Simulation summary

compound, symmetry, method, remark, result, experimental value
alpha-tin(II) oxide, -, rev-vdW-DF2, -, mean atomic volume 18.0 A^3/atom, volume 17.48 Å³/atom (diffraction)
strontium hexahydroxocuprate(II) (Sr2Cu(OH)6), No. 14, r2SCAN+rVV10, the magnetic order is undecided, magnetization M 0.07 μ_B/atom, -